Simulation summary

| crystal | space group | theory | result | observed |
|---|---|---|---|---|
| NaB$_2$F$_7$ | #15 | r2SCAN | electronic permittivity 1.65 | - |
| Be$_2$P$_2$S$_6$ | #2 | r2SCAN+rVV10 | formation energy -0.54 eV/atom | - |
| InAlO$_3$ | #194 | r2SCAN | volume 10.9 Å³/atom | - |
| KNH$_2$ (potassium amide) | #11 | optB86b-vdW | net magnetic moment 0.00 μB/atom | - |
| ThO | Fm-3m | r2SCAN | volume 16.4 Å³/atom | - |
| La3Ir4Ge13 | Pm-3n | r2SCAN | volume 19.2 Å³/atom | - |
| alpha-bismuth trifluoride | - | HSE06 | calculated band gap 5.98 eV | - |
| LiHgB3O6 | P21/c | a learned potential, on a structure that the potential relaxed and DFT didn't | volume by a learned potential, on a structure that it relaxed and DFT didn't 10.81 Å³ per atom; formation energy by a learned potential, on a structure that it relaxed and DFT didn't -2.210 eV per atom; energy above rivals by a learned potential, on a structure that it relaxed and DFT didn't 107 meV per atom | - |
| NaCa$_2$ | #139 | PBEsol | calculated band gap 0.00 eV | - |
| AgC$_4$N$_3$ (silver tricyanomethanide) | #46 | DD-r2SCANH with spin-orbit coupling | calculated band gap 6.21 eV | - |
| Sillén-type BaBiO$_2$Br | - | r2SCAN+rVV10 | change of the mean refractive index with pressure 19.84 10⁻³ per GPa; largest stress-optic coefficient 14.36 per TPa; largest acousto-optic figure of merit for longitudinal sound 29.1 10⁻¹⁵ s³/kg; largest Brillouin figure n⁷p²/ρv 382.1 10⁻⁹ m² s/kg | - |
| KFeSe2 | C2/c | r2SCAN+rVV10 | volume 27.0 Å³/atom | - |
| RbSrBeF5 | P3m1 | r2SCAN | formation energy -3.62 eV/atom | - |
| WSCl$_4$ (tungsten thiotetrachloride) | #79 | r2SCAN+D4, at 0 K, by one route | spontaneous polarisation 56.7 μC/cm² | - |
| Lu$_2$OBrCl$_5$ | #8 | HSE06 | calculated band gap 3.89 eV | - |
| M-type LuTaO4 | C2/c | r2SCAN | density 9.82 g/cm³; energy above competing phases -60 meV/atom; cohesive energy 7.46 eV/atom | LuTaO4 (phase not stated): density 9.75 g/cm³ |
| AlOBr (aluminum oxybromide) | #45 | HSE06 | calculated band gap 4.39 eV | - |
| SrTi$_2$SnO$_6$ | #160 | r2SCAN with independent particles and HSE06's gap, at long wavelengths | long-wave birefringence by independent particles 0.142; long-wave refractive index by independent particles 2.38 | - |
| Sc(CN2)F | Pmmm | HSE06 | static dielectric constant 11.0 | - |
| Ba$_3$(BO$_3$)As | #194 | HSE06 | calculated least direct gap 2.47 eV | - |
| In2TiO5 | Imm2 | r2SCAN, of the electrons alone | refractive index 2.034; birefringence 0.199 | - |
| SiSe$_2$ (silicon diselenide) | #122 | r2SCAN+rVV10 | density-of-states mass of the electrons 1.42 mₑ; electron mass in the lightest direction 0.44 mₑ; electron mass in the heaviest direction 0.74 mₑ; electrons' distance to the next band at their edge 0.27 eV; density-of-states mass of the holes 2.88 mₑ; hole mass in the lightest direction 1.04 mₑ | - |
| RbCaI$_3$ | #62 | r2SCAN+rVV10 | density 4.12 g/cm³; energy above competing phases -18 meV/atom; cohesive energy 3.30 eV/atom | - |
| NaAlSiS$_4$ | #23 | r2SCAN | net magnetic moment 0.00 μB/atom | - |
| Tl$_2$YSbS$_4$ | #13 | r2SCAN | density 5.86 g/cm³; energy above competing phases 26 meV/atom; cohesive energy 3.88 eV/atom | - |
| cubic rubidium sulfide | - | HSE06 | calculated least direct gap 3.38 eV | - |
| Cu$_2$SeI | #164 | r2SCAN | density 5.89 g/cm³; energy above competing phases 123 meV/atom; cohesive energy 2.98 eV/atom; states at Fermi level 0.18 per eV per atom | - |
| TlScS$_2$ | #194 | HSE06 | calculated band gap 1.44 eV | band gap 1.51 eV (optical) |
| HfNb$_2$Te$_2$ | #123 | r2SCAN+rVV10 | formation energy -0.54 eV/atom | - |
| CsAuF$_3$ | #139 | r2SCAN+rVV10 | net magnetic moment 0.00 μB/atom | - |
| K4MgCl6 | R-3c | r2SCAN | net magnetic moment 0.00 μB/atom | - |
| Li$_2$PdAg$_2$ | #166 | r2SCAN | volume 15.4 Å³/atom | - |